## LaTa2O5N (Pnma)
HSE06 results
cell volume per atom: 13.0 Å³/atom

## K3ScF6 (Ia-3)
r2SCAN results
cell volume per atom: 18.5 Å³/atom

## RhZnSb (Fm-3m)
r2SCAN+rVV10 results
cell volume per atom: 18.2 Å³/atom

## alpha-MnAs (P63/mmc)
r2SCAN results
cell volume per atom: 17.4 Å³/atom
experiment: MnAs (Pnma): volume 16.73 Å³/atom (diffraction)

## V5S9 (P-1)
r2SCAN results
cell volume per atom: 17.9 Å³/atom

## Zn9O8(OH)F (P1)
HSE06+D3 results
cell volume per atom: 11.3 Å³/atom

## Ra3Cl (P6322)
r2SCAN results
cell volume per atom: 58.3 Å³/atom

## CaAgHgScO4 (P2/m)
r2SCAN results
cell volume per atom: 15.2 Å³/atom